First-principles data

LaCu2 (P6/mmm) by PBEsol (remark: without LO-TO splitting) → maximum zone-center phonon frequency (no LO-TO splitting) 193 cm⁻¹
BAl2P2As (P3m1) by PBEsol (remark: without LO-TO splitting) → maximum zone-center phonon frequency (no LO-TO splitting) 694 cm⁻¹
zincblende AlAs, (110)-plane biaxial strain: +1.5%, cell clamped out of plane by CHGNet 0.3.0 (machine-learned potential) (remark: without LO-TO splitting) → maximum zone-center phonon frequency (no LO-TO splitting) 234 cm⁻¹ [experiment: unstrained AlAs (zinc blende, F-43m): highest zone-centre phonon 363 cm⁻¹ (Raman)]
alpha-LiAlO2, uniaxial strain ∥ [0001]: -1.5% by PBEsol (remark: without LO-TO splitting) → maximum zone-center phonon frequency (no LO-TO splitting) 716 cm⁻¹
cubic ReO3 (Pm-3m), under 10 GPa pressure by PBEsol (remark: without LO-TO splitting) → maximum zone-center phonon frequency (no LO-TO splitting) 787 cm⁻¹
CoCuAl2 (Fm-3m) by LDA (remark: without LO-TO splitting) → maximum zone-center phonon frequency (no LO-TO splitting) 339 cm⁻¹
MgZnO2 (P4/mmm) by PBEsol (remark: without LO-TO splitting) → maximum zone-center phonon frequency (no LO-TO splitting) 499 cm⁻¹
AgCuSb2 (P-3m1) by r²SCAN (remark: without LO-TO splitting) → maximum zone-center phonon frequency (no LO-TO splitting) 171 cm⁻¹